Computed values

crystal & symmetry & case & experiment & theory & result \\
\hline
orthorhombic LaGaO$_{3}$ & Pnma, #62 & - & volume = 11.78 Å³/atom (diffraction) & PBEsol & cell volume per atom 11.7 Å³ per atom \\
chalcopyrite CdGeP2 & I-42d & on the r2SCAN structure & band gap = 1.72 eV & G0W0@HSE06 & calculated VBM–CBM gap 1.82 eV \\